Computed values

Q: What does DFT-PBE give for CaPbSe2 (space group R-3m)?
A: The mean atomic volume is 28.4 Å^3/atom.

Task: estimate the GFN1-xTB (tight binding) result for Mo2SSe3 (space group P-3m1) ((0001)-plane biaxial strain: -0.8%) (remark: doubtful: it relaxed to a cell whose proportions differ from the given one's by over 8%).
Answer: mean atomic volume 19.4 Å^3/atom

Q: What does DFT-PBEsol give for ScGaO3 (space group R3c) (at 2.5 GPa)?
A: The mean atomic volume is 10.6 Å^3/atom.

Task: estimate the PET-OMAD-S (machine-learned potential) result for C5Si4Sn (space group I-4m2) ((100)-plane biaxial strain: +1.5%).
Answer: mean atomic volume 11.6 Å^3/atom

Q: What does DFT-PBEsol give for Co7Rh (space group C2/m)?
A: The mean atomic volume is 10.9 Å^3/atom.

In the lab, unstrained AlRu (Pm-3m) shows a volume of 13.39 Å³/atom (diffraction).
Q: What does DFT-PBEsol give for B2 AlRu ((001)-plane biaxial strain: +3%)?
A: The mean atomic volume is 13.6 Å^3/atom.

Task: estimate the DFT (LDA) result for GeSb2Se4 (space group I-4m2).
Answer: mean atomic volume 25.0 Å^3/atom

Task: estimate the MACE-MPA-0 (machine-learned potential) result for FeBi (space group Cmcm) (remark: not the ground state; doubtful: it relaxed to a cell whose proportions differ from the given one's by over 8%).
Answer: mean atomic volume 21.2 Å^3/atom

Q: What does MACE-MPA-0 (machine-learned potential) give for Br2Cr2O5Sr3 (space group I4/mmm)?
A: The mean atomic volume is 17.9 Å^3/atom.

In the lab, PdS2 (Pbca) shows a volume of 18.99 Å³/atom (diffraction).
Task: estimate the rev-vdW-DF2 result for orthorhombic PdS2 (space group Pbca).
Answer: mean atomic volume 19.0 Å^3/atom

In the lab, Ag (Fm-3m) shows a volume of 16.87 Å³/atom (diffraction).
Q: What does SevenNet-l3i5 (machine-learned potential) give for body-centered cubic Ag?
A: The mean atomic volume is 18.2 Å^3/atom.

Experiment gives unstrained BaO6Sb2 (P-31m) a volume of 15.59 Å³/atom (294 K, diffraction).
Q: What does SevenNet-0 (machine-learned potential) give for BaO6Sb2 (space group P-31m) ((0001)-plane biaxial strain: +0.8%)?
A: The mean atomic volume is 16.5 Å^3/atom.

Measurements on CCaO3 (Ama2) find a volume of 12.51 Å³/atom (293 K, diffraction).
Task: estimate the DFT-r2SCAN result for CCaO3 (space group Ama2).
Answer: mean atomic volume 12.3 Å^3/atom

Task: estimate the r2SCAN+D3(BJ) result for As3BiSn6 (space group R-3m).
Answer: mean atomic volume 31.7 Å^3/atom

Measurements on CuInO2 (R-3m) find a volume of 13.60 Å³/atom (diffraction).
Task: estimate the DFT-r2SCAN result for delafossite CuInO2.
Answer: mean atomic volume 13.8 Å^3/atom

Q: What does vdW-DF-C09 give for GaBNSb (space group R3m)?
A: The mean atomic volume is 15.4 Å^3/atom.

Task: estimate the DFT-PBE result for GeO4Sn (space group P-42_1m).
Answer: mean atomic volume 11.4 Å^3/atom

In the lab, unstrained La2O3 (Ia-3) shows a volume of 18.62 Å³/atom (diffraction).
Task: estimate the DFT-PBEsol result for A-type La2O3 ((0001)-plane biaxial strain: +1.5%).
Answer: mean atomic volume 16.1 Å^3/atom

Q: What does DFT-PBEsol give for Mo5W (space group P4/mmm) (-0.8% uniaxial deformation along [001])?
A: The mean atomic volume is 15.4 Å^3/atom.

As measured, unstrained Bi4Se3 (R-3m) has a volume of 30.08 Å³/atom (diffraction).
Q: What does GFN1-xTB (tight binding) give for laitakarite (Bi4Se3) ((11-20)-plane biaxial strain: +2%)?
A: The mean atomic volume is 28.1 Å^3/atom.

Q: What does DFT-PBEsol give for Fe4Ge7Sn (space group Amm2) ((100)-plane biaxial strain: +2%)?
A: The mean atomic volume is 14.8 Å^3/atom.

In the lab, Ba2N (R-3m) shows a volume of 35.03 Å³/atom (293 K, diffraction).
Task: estimate the r2SCAN+D3(BJ) result for Ba2N (space group R-3m).
Answer: mean atomic volume 34.7 Å^3/atom

Task: estimate the DFT-PBE result for Co2Ge2SiTi3 (space group Cmcm).
Answer: mean atomic volume 14.3 Å^3/atom

Task: estimate the DFT-PBE result for MoN2Ti (space group R-3m).
Answer: mean atomic volume 9.8 Å^3/atom

Q: What does DFT-PBE give for CHfTi (space group R3m) ((10-10)-plane biaxial strain: +0.5%)?
A: The mean atomic volume is 15.0 Å^3/atom.

Task: estimate the PBE+D3(BJ) result for AuCl4In (space group C2/m) (at 2 gigapascals).
Answer: mean atomic volume 23.4 Å^3/atom

Experimentally, YRh (Pm-3m) has a volume of 19.77 Å³/atom (diffraction).
Q: What does DFT-r2SCAN give for B2 YRh (space group Pm-3m)?
A: The mean atomic volume is 20.0 Å^3/atom.

Q: What does MACE-MPA-0 (machine-learned potential) give for Co2NiRu2Si10 (space group Cm) ((001)-plane biaxial strain: +3%)?
A: The mean atomic volume is 14.1 Å^3/atom.

When unstrained CuZn (Pm-3m) is measured, the volume is 12.77 Å³/atom (diffraction).
Q: What does MACE-MPA-0 (machine-learned potential) give for CuZn (space group R-3m) ((0001)-plane biaxial strain: +0.75%)?
A: The mean atomic volume is 13.2 Å^3/atom.

Q: What does DFT-r2SCAN give for Cd3ZnSeTe3 (space group R3m) (at 1.5 GPa)?
A: The mean atomic volume is 31.0 Å^3/atom.

Task: estimate the PET-OMAD-S (machine-learned potential) result for ZrNbC2 (space group R-3m).
Answer: mean atomic volume 11.8 Å^3/atom

Task: estimate the MACE-MPA-0 (machine-learned potential) result for AuCuTi2 (space group P4mm).
Answer: mean atomic volume 15.6 Å^3/atom